crystal & space group & measured & theory & remark & net magnetization [μ_B/atom] \\
\hline
CeAl₂ (cerium dialuminide) & Fd-3m & - & r²SCAN0 & in its own antiferromagnetic order & 0.0 \\
wolframite-type MnMoO4 & P2/c & - & r²SCAN+D4 & in its own antiferromagnetic order & 0.0 \\
L21 Ni₂VGa & - & - & MS2 & - & 0.0 \\
LuNi₂B₂C (lutetium nickel borocarbide) & I4/mmm & - & rev-vdW-DF2 & - & 0.0 \\
Heusler Ru2MnSi & Fm-3m & - & OFR2 & in its own antiferromagnetic order & 0.0 \\
C40 VSi2 & P6422 & - & vdW-DF-cx & - & 0.0 \\
FePS3 & C2/m & - & LAK & in its own antiferromagnetic order & 0.0 \\
Eu₃S₄ (europium(II,III) sulfide) & I-43d & - & r2SCAN meta-GGA & - & 2.7 \\
EuIrGe₃ & I4mm & saturation moment per atom 1.4 μB (single crystal, in a saturating field, high-field magnetization) & AM05 & in its own antiferromagnetic order & 0.0 \\
double perovskite cesium sodium iron chloride & Fm-3m & - & HSE06+D3 & in its own antiferromagnetic order & 0.0 \\
NiO & Fm-3m & - & r²SCAN0 & in its own antiferromagnetic order & 0.0 \\
EuGa₂Se₄ & Fddd & - & HSE06 hybrid DFT & - & 0.0 \\
Ru₂VSi & Fm-3m & - & BLYP & in its own antiferromagnetic order & 0.0 \\
GdIr₂ & Fd-3m & saturation moment per atom 2.28 μB (cubic Laves) & revPBE+D3 & - & 2.3 \\
L12-ordered Fe₃Pt & - & saturation moment per atom 2.24 μB (Cu3Au type, 0 K, ordered state) & BEEF-vdW & - & 2.2 \\
Mo₃Sb₇ (molybdenum antimonide) & Im-3m & - & DFT-LDA & - & 0.0 \\
Rb₂CuCl₄ (rubidium tetrachlorocuprate) & Cmce & - & MS2 & - & 0.1 \\
Ti5Ge3 & P63/mcm & - & r²SCAN0 & - & 0.1 \\
LaNiO2 & P4/mmm & - & LAK & in its own antiferromagnetic order & 0.0 \\
thortveitite-type manganese(II) pyrophosphate & - & - & HSE06+D3 & D3 may have made this false; in its own antiferromagnetic order & 0.0 \\
O'3-NaNiO2 & C2/m & - & r²SCAN+D4 & - & 0.2 \\
3R-cuprous ferrite & - & saturation moment per atom 1.25 μB (delafossite, rhombohedral, powder, in a saturating field, 8 K, pulsed-field magnetization) & B3LYP & in its own antiferromagnetic order & 0.0 \\
CaFe4Sb12 & Im-3 & - & r²SCANh & in its own antiferromagnetic order & 0.0 \\
BaMnO₃ (barium manganite) & P6₃mc & - & B3LYP & in its own antiferromagnetic order & 0.0 \\